Calculated properties

Calculations on MgZn5O6 (space group P31m) with rigid-ion Morse (force field) yield a second-order elastic constant C44 of 42.44 GPa, a polycrystalline Poisson's ratio ν (Hill average) of 0.381, a polycrystalline longitudinal sound velocity of 6.070 km s⁻¹, a S-wave velocity of the polycrystalline material of 2.664 km s⁻¹ and a Debye temperature from elastic wave velocities of 394.4 K.

With PBE, we obtain for the (001) surface of Ni3Ga4 (space group C2/m) (4.6 Å film) a work function Φ of 4.39 eV.

Calculations on Zn4La2C2AsP (space group P4mm, No. 99) with PBE yield a volume of 19.0 Å³/atom.

Calculations on the (11-20) face of ordered PbTe0.5S0.5 (space group R-3m, No. 166) (thickness t = 6.5 Å) with r2SCAN yield an electron affinity χ of 4.39 eV.

With WC, we obtain for the (010) face of ordered Ge0.5Si0.5O2 (space group Cmmm, No. 65) (thickness t = 6.1 Å) (remark: doubtful: it includes the strain energy of another functional's geometry) a surface energy per unit area of 0.89 J/m^2.

Calculations on H substituting for C in Zr4Al2CN (space group P-3m1) (1 in 4) with LAK yield a density of states within about 0.4 eV of the Fermi energy of 0.409 states/eV per atom.

With rSCAN, we obtain for Hf3SSe5 (space group R3, No. 146) (remark: doubtful: it includes the strain energy of another functional's geometry) a ΔHf of -1.60 eV per atom.

Calculations on a neutral Mg-on-Cr antisite in MgCrO4 (space group Cmcm) (36-atom cell) with PBEsol yield a mean outward relaxation of the nearest neighbours around the defect of 0.038 angstrom and a largest host-atom relaxation distance of 0.690 angstrom.

With PBE, we obtain for zinc-blende InSb (space group F-43m) a volume of 36.5 Å³/atom. Experimentally, InSb (F-43m) has a volume of 34.12 Å³/atom (diffraction).

Calculations on Mo3ReS8 (space group Cm, No. 8) with LDA yield a theoretical band gap of 0.00 eV.

With r2SCAN, we obtain for the (100) face of MgCd2Zn3O6 (space group C2, No. 5) (thickness t = 10.1 Å) (remark: doubtful: it includes the strain energy of another functional's geometry) a surface energy per unit area of 0.98 J/m^2.

Calculations on a titanium dopant on a magnesium site in LiMgPtSn (space group F-43m, No. 216) (1/8 substitution) with SevenNet-l3i5 (machine-learned potential) yield a substitution energy E_sub of -0.39 eV.

Calculations on rock-salt TiN (space group Fm-3m) with PBEsol yield a density of states within about 0.4 eV of the Fermi energy of 0.424 states/eV per atom.

With HSE06, we obtain for neutral tantalum on the lead site in Pb2ScTaO6 (lead scandium tantalate) (space group Amm2, No. 38) (supercell of 30 atoms) a theoretical widest band gap in the vicinity of the Fermi level of 1.597 eV, a theoretical energy gap between occupied and unoccupied states of 0.472 eV, a net μ_spin per cell of 0.998 Bohr magnetons and a maximum atom-resolved spin moment of 0.245 Bohr magnetons.

With LDA, we obtain for a freestanding sheet of ordered GeTe0.625Se0.375 a ΔHf of 0.02 eV per atom.

Calculations on a freestanding sheet of ordered In0.75Ga0.25Se0.75S0.25 (space group Pm, No. 6) (1 ML) with PBE+D3(BJ) yield an electron affinity χ of 4.36 eV.

Calculations on SrPbLa4O8 (space group Amm2) with BLYP yield a ΔHf of -3.21 eV per atom.

Calculations on MgPbO2 (space group P4mm) with LDA (VWN) (remark: doubtful: it includes the strain energy of another functional's geometry) yield a mixing enthalpy with respect to P4/nmm PbO and P4/nmm MgO of 60.76 meV per atom.

Calculations on a boron dopant on a carbon site (site 1 of 3) in Nb4RuAlC2 (space group P-3m1, No. 164) (x_B = 25%) with r2SCAN yield a cell length a of 3.099 angstrom, a c of 27.48 angstrom, a doped-site bond distance d_avg, averaged over the 6 nearest neighbours of 2.240 angstrom and an atomic volume change ΔΩ/Ω0 of 0.842 %.

With PBE, we obtain for Pt2Mo-type VNi2 (space group Immm, No. 71) a cell length a of 2.537 angstrom, a cell parameter along the b axis of 3.564 angstrom, a c of 7.621 angstrom, a density ρ of 8.113 g/cm3, a nearest-neighbor distance averaged over all atoms of 2.525 angstrom and a minimum interatomic distance of 2.522 angstrom. Experiment gives VNi2 (Immm) a = 2.559, b = 3.549, c = 7.641 Å (diffraction, on the paper's own axes).

With r2SCAN, we obtain for NbV3O8 (space group Cmmm, No. 65) a density of states within about 0.4 eV of the Fermi energy of 0.398 states/eV per atom, a spin polarisation in the vicinity of the Fermi level of 99.95 % and a maximum atom-resolved spin moment of 1.109 Bohr magnetons.

With PBEsol, we obtain for the (110) face of ordered In0.5Ga0.5P (space group Pmn21, No. 31) (thickness t = 10.7 Å) a theoretical band gap of 1.16 eV. In experiments on bulk In0.5Ga0.5P (phase not stated), the band gap is 1.8 eV.

With MACE-MPA-0 (machine-learned potential), we obtain for the (11-20) face of Cd2AsBr (space group P3m1, No. 156) (thickness t = 8.3 Å) a surface energy per unit area of 0.23 J/m^2.

With HSE06@PBE, we obtain for a (110) film of InAs (about 9 Å thick, with P for the outermost As) a theoretical band gap of 1.43 eV.